Computed values

## Hf7Sn3O20 (Pc, #7), compare: mixture
RPBE results
RPBE equilibrium volume: 12.78 Å3/atom
RPBE formation energy: -2.705 eV/atom

## LiNi3H4 (Pm-3m)
r²SCAN results
remark: the magnetic order is undecided
magnetic moment per atom: 0.02 μ_B/atom

## Ba3MnNb2O9 (P-3m1)
r2SCAN+U results
largest atomic magnetic moment: 4.23 Bohr magnetons
magnetization: 0.00 T
energy advantage of parallel spin alignment over the best alternative arrangement: -4 meV per magnetic atom
lab value: ordered moment = 4.91 μB (for Mn, 1.5 K, neutron powder diffraction), saturation moment per atom = 0.3267 μB (polycrystal, in a saturating field, 1.5 K, dc magnetization up to 35 T)

## K4Au(N3)2Cl (P-3m1, #164)
r2SCAN+rVV10 results
enthalpy of formation: -0.53 eV/atom

## Na3NbO4 (P2/c, #13), no spin
r²SCAN results
mass per unit volume: 3.90 g/cc
energy of cohesion: 5.06 eV/atom
lab value: Na3NbO4 (cubic): density = 3.83 g/cm³

## LiCrCl4 (P2/c)
PBE results
magnetic moment per atom: 0.00 μ_B/atom

## Sr3Fe2SiO8 (Pmc21, #26)
r2SCAN+U results
magnetic moment per atom: 0.00 μ_B/atom

## KTaF6 (Fm-3m, #225)
PBE0 results
magnetic moment per atom: 0.00 μ_B/atom

## YO(OH) (Pm, #6)
r2SCAN+rVV10 results
V/N: 10.8 Å3/atom

## PbLuAgS3 (Cmc21)
rev-vdW-DF2 results
V/N: 22.9 Å3/atom

## AgAuS (C2/c, #15)
r2SCAN+rVV10 results
enthalpy of formation: -0.08 eV/atom

## CaPtCd2 (Cmcm)
r²SCAN results
mass per unit volume: 8.59 g/cc
signed distance to the hull of all other phases (positive above): -23 meV per atom
energy of cohesion: 3.10 eV/atom
N(E_F): 0.48 per eV per atom

## Zr2OsTe2 (P63/mmc, #194)
r2SCAN+rVV10 results
V/N: 25.9 Å3/atom

## half-Heusler ZrPdSn
PBEsol results
V/N: 20.9 Å3/atom
lab value: volume = 21.05 Å³/atom (diffraction)

## V3Ni5Pt4 (I-4m2, #119)
r²SCAN results
mass per unit volume: 13.39 g/cc
signed distance to the hull of all other phases (positive above): -20 meV per atom
energy of cohesion: 5.40 eV/atom
N(E_F): 0.72 per eV per atom

## MnPdCl6 (P-31c)
r2SCAN+U+rVV10 results
mass per unit volume: 3.32 g/cc
signed distance to the hull of all other phases (positive above): -35 meV per atom

## Fe12NiN4 (Im-3)
r²SCAN results
largest atomic magnetic moment: 2.68 Bohr magnetons
magnetization: 0.79 T
absolute DOS spin polarization at E_F: 6 %
energy advantage of parallel spin alignment over the best alternative arrangement: -5 meV per magnetic atom

## Li3VH6 (R-3, #148)
r²SCAN results
V/N: 9.1 Å3/atom

## RhSn4 (P4/mmm, #123)
r²SCAN results
enthalpy of formation: -0.16 eV/atom

## KNaCu4Te4 (P63/mmc, #194)
r²SCAN results
magnetic moment per atom: 0.00 μ_B/atom

## CuMnCl4 (I-4, #82)
r²SCAN results
largest atomic magnetic moment: 4.20 Bohr magnetons
magnetization: 0.28 T
energy advantage of parallel spin alignment over the best alternative arrangement: 15 meV per magnetic atom

## K2NiAs2 (Cmcm, #63)
r²SCAN results
largest atomic magnetic moment: 0.48 Bohr magnetons
magnetization: 0.00 T
absolute DOS spin polarization at E_F: 0.0 %
energy advantage of parallel spin alignment over the best alternative arrangement: -16.7 meV per magnetic atom

## LaAgAu (Pnma)
PBEsol, Reuss's bound at 300 K results
bulk modulus in the Reuss approximation at room temperature calculated with the PBEsol functional: 79 GPa

## Pb3GeTe4 (R-3m, #166)
HSE06 results
calculated E_g (direct): 1.03 eV